Computed values

formula; symmetry; case; theory; volume per atom [Å^3/atom]; experiment
CSi3; Pmn21; -; DFT-LDA; 14; -
demicheleite-(Cl) (BiSCl); Pnma; +0.5% biaxial strain in the (001) plane; PBE+D3(BJ); 25; unstrained BiSCl (Pnma): volume 25.79 Å³/atom (diffraction)
Sr5Ge3H; I4/mcm; -; DFT (PBE); 29; -
Ge4S2SeTe; Pm; -; rev-vdW-DF2; 24; -
InSbTe3; Amm2; -; DFT-LDA; 32; -
NaAlAsI; Fmmm; -1% biaxial strain in the (010) plane; MACE-MPA-0+D3(BJ) (machine-learned potential); 25; -
CoSb2; Pa-3; -; PET-OMat-S (machine-learned potential); 20; -
19H-SiC; P3m1; -; SevenNet-l3i5+D3(BJ) (machine-learned potential); 10; volume 10.34 Å³/atom (diffraction)